Benchmark for B2 ScAg (Pm-3m)

Melting point. Calculations give 1517 K with PBEsol. Experiment gives 1523 K (polycrystal, DTA on heating) and 1503 K (B2).

Volume. Calculations give 19.78 Å³/atom with MS2, 20.2 Å³/atom with PBE0, 20.76 Å³/atom with B3LYP, 19.2 Å³/atom with vdW-DF-C09, 19.31 Å³/atom with PET-OMAD-S (machine-learned potential), 19.94 Å³/atom with r2SCAN+SOC, 20.32 Å³/atom with PBE, 20.19 Å³/atom with HSE06, 19.66 Å³/atom with r2SCAN+rVV10, 21.11 Å³/atom with BLYP, 19.95 Å³/atom with r²SCAN, 20.3 Å³/atom with PBE+D2, 19.42 Å³/atom with AM05 and 18.6 Å³/atom with LDA. In the lab it is 19.86 Å³/atom (diffraction).

Formation energy. Calculations give -0.316 eV/atom with vdW-DF-C09, -0.333 eV/atom with LDA, -0.249 eV/atom with PBE0, -0.263 eV/atom with r2SCAN+rVV10, -0.287 eV/atom with HSEsol, -0.312 eV/atom with rev-vdW-DF2, -0.281 eV/atom with HSE06+D3, -0.271 eV/atom with PET-MAD (a learned potential that was trained on r2SCAN), at its own relaxed structure and not DFT's, -0.29 eV/atom with PBE, -0.285 eV/atom with PET-OMat-S (machine-learned potential), -0.267 eV/atom with r²SCAN, -0.313 eV/atom with PW91, -0.262 eV/atom with HSE06 and -0.325 eV/atom with optB88-vdW. Experiment gives -52.5 kJ/mol, or -0.272 eV/atom (formation enthalpy).

Lattice constant a. Calculations give 3.431 Å with HSE06, 3.417 Å with r²SCAN, 3.479 Å with RPBE, 3.399 Å with vdW-DF3-opt2, 3.383 Å with PBEsol, 3.339 Å with LDA, 3.437 Å with PBE, 3.431 Å with PBE0, 3.459 Å with BEEF-vdW, 3.387 Å with AM05, 3.395 Å with revTPSS, 3.482 Å with BLYP, 3.415 Å with r2SCANh and 3.363 Å with revPBE+D3. Experiment gives 3.412 Å (CsCl type, 298 K).